## VTa5C6 (space group P-3m1)
PET-OMAD-S (machine-learned potential) results
formation energy from the elements: -0.65 eV/atom

## β-tungsten disilicide
PET-MAD-S 1.6 (machine-learned potential) results
remark: without LO-TO splitting
highest-frequency Γ mode without LO–TO splitting: 431 cm^-1
lab value: WSi2 (I4/mmm): highest zone-centre phonon 450 cm⁻¹ (film, Raman scattering)

## Ba2TiSnO6 (space group P4/mmm)
hybrid DFT (HSE06) results
calculated VBM–CBM gap: 3.24 eV

## rock-salt HfC (space group Fm-3m)
DFT (PBEsol) results
D(E) averaged from about 0.2 eV below to about 0.2 eV above EF: 0.144 states/eV per atom
ħω_p (directional average): 3.538 eV
product of resistivity and electron mean free path, averaged over directions: 27.20 10⁻¹⁶ Ω m²

## platinum diantimonide (space group P31m), at the lattice parameters of PtBi2
DFT (r2SCAN) results
mean distance to the closest neighbouring atom: 2.697 Å
mean distance d_avg of the 3 nearest atoms from the Sb site: 2.714 Å

## ReNbS2Te2, isolated sheet
hybrid DFT (HSE06) results
calculated direct gap Eg,dir: 1.696 eV

## rock-salt sodium hydride
SevenNet-l3i5 (machine-learned potential) results
average volume per atom: 14.0 A^3/atom
lab value: volume 14.53 Å³/atom (diffraction)

## Cd2HgSeTe2 (space group I-4m2)
DFT (PBEsol) results
shear modulus (VRH average): 14.35 GPa
E_Hill: 38.91 GPa
c11: 69.09 GPa
c12: 27.91 GPa
c13: 39.01 GPa
c33: 54.11 GPa